Simulation summary

MnSnF₆ (R3̄, no. 148)
functional: r2SCAN meta-GGA
cell volume per atom: 14 Å³/atom
expt.: volume 14.93 Å³/atom (diffraction)

CaY₂O₄ (Pnma, no. 62)
functional: PBE0
cell volume per atom: 14 Å³/atom